We ran PET-OMat-S (machine-learned potential) on Ta substituting for Ti in TiCrCo4 in F-43m (1 in 4) and found that its substitutional energy is 0.18 eV.
We ran SevenNet-0 (machine-learned potential) on SnGeSi4O12 in C2 and found that its θ_D from the mean sound velocity is 407.0 K.
We ran PBE+D3(BJ) on a neutral selenium-on-sulfur antisite defect in MoTaS2Se2 in P-6m2 (24-atom cell) (remark: doubtful) and found that its electronic density of states near the Fermi level (within about 0.4 eV) is 0.365 states/eV per atom.
When the (110) surface of cubic SrF2 in Fm-3m (8.2 Å film) is calculated with DFT-PBE (remark: doubtful), the calculated minimum direct band gap is 6.047 eV.
When Sn2Au7RbCs3 in R3m is calculated with DFT-PBEsol, the electronic density of states near the Fermi level (within about 0.4 eV) is 0.261 states/eV per atom and the ΔH_mix relative to Cs4Au7Sn2 (R-3m) and Rb4Au7Sn2 (R-3m) is 1.604 meV atom⁻¹.
We ran DFT-PBEsol on a chlorine-for-oxygen substitution (site 1 of 3) in tantalum pentoxide (Ta2O5) in Cmmm (5% Cl) (remark: doubtful) and found that its total spin moment m_s of the cell is 0.202 μB and its highest spin magnetic moment among all atomic sites is 0.052 μB.
We ran DFT (r2SCAN) on a (11-20) slab of wurtzite magnesium telluride (11.4 Å film) and found that its CBM depth below vacuum is 2.83 eV.
We ran DFT-PBEsol on a sheet of In3Al2GaS6 and found that its calculated VBM–CBM gap is 2.12 eV.
In experiments on undoped AgBr (Fm-3m), the band gap is 2.5 eV (powder, UV-vis diffuse reflectance). We ran DFT-PBEsol on Cl substituting for Br in wurtzite AgBr in P63mc (1 in 24) and found that its calculated widest DOS gap near the Fermi level E_F is 0.914 eV and its calculated HOMO-LUMO gap is 0.914 eV.
When a (11-20) slab of ZnMgO2 in R3m (4.8 Å film) is calculated with DFT (r2SCAN), the IP is 5.62 eV.
In experiments on bulk TiAl (phase not stated), the band gap is 0 eV (metallic, no gap). We ran DFT (LDA) on a (100) slab of titanium aluminide (TiAl) in P4/nmm (9.8 Å film) and found that its calculated VBM–CBM gap is 0.00 eV.
We ran DFT-PBE on a (110) slab of zircon-type hafnium silicate (9.3 Å film) and found that its CBM depth below vacuum is 3.30 eV.
When a manganese-for-tungsten substitution in TiWSi2 in P-6m2 (1 in 9) is calculated with DFT-PBE, the cell parameter a is 2.955 angstrom, the c-axis lattice parameter is 7.843 angstrom, the avg. dopant–NN distance (6 neighbors) is 2.471 angstrom and the lattice volume change on a per-atom basis is -1.125 %.
When ZnHgSiSe4 in I-4 is calculated with DFT-PBE, the calculated widest DOS gap near the Fermi level E_F is 1.190 eV and the calculated HOMO-LUMO gap is 1.190 eV.
We ran PBE+D3 on a neutral tin-on-indium antisite defect (site 2 of 3) in SnIn3Au2 in R3m (24-atom cell) and found that its electronic density of states near the Fermi level (within about 0.4 eV) is 0.357 states/eV per atom.
When a lead-for-arsenic substitution in Au3AsS3 in R3c (1 in 4) is calculated with DFT-PBEsol, the calculated widest DOS gap near the Fermi level E_F is 0.969 eV and the calculated HOMO-LUMO gap is 0.000 eV.
When a (001) slab of yttrium niobate (YNbO4) in P2/c (5.3 Å film) is calculated with DFT-PBEsol, the CBM depth below vacuum is 3.17 eV.
We ran SevenNet-l3i5 (machine-learned potential) on a neutral vacant zinc site (site 1 of 5) in zinc sulfide (ZnS) in Cm (30-atom cell, S-rich) and found that its energy of formation is 2.30 eV.
We ran DFT-PBEsol on a (10-10) slab of Zr2HfCN2 in P-3m1 (8.4 Å film) and found that its WF is 3.64 eV.
When a neutral Ge interstitial in GeSi7 in P-4m2 (under -3% of biaxial strain in the (001) plane, 32-atom cell) is calculated with DFT-PBE, the calculated HOMO-LUMO gap is 0.000 eV.
When a (100) slab of orthorhombic nickel monosilicide in Pnma (10.2 Å film) is calculated with r2SCAN+rVV10, the electronic density of states near the Fermi level (within about 0.2 eV) is 0.385 states/eV per atom.
We ran PBE+D3(BJ) on a sheet of ScSbSeTe2 in R3m (1 layer) and found that its calculated minimum direct band gap is 0.916 eV.
When a (11-20) slab of AlInAsSb in R3m (4.4 Å film) is calculated with PW91, the IP is 5.10 eV.
We ran GFN1-xTB (tight binding) on Ge2Sn3Si3 in R3m and found that its K_0 is 63 GPa.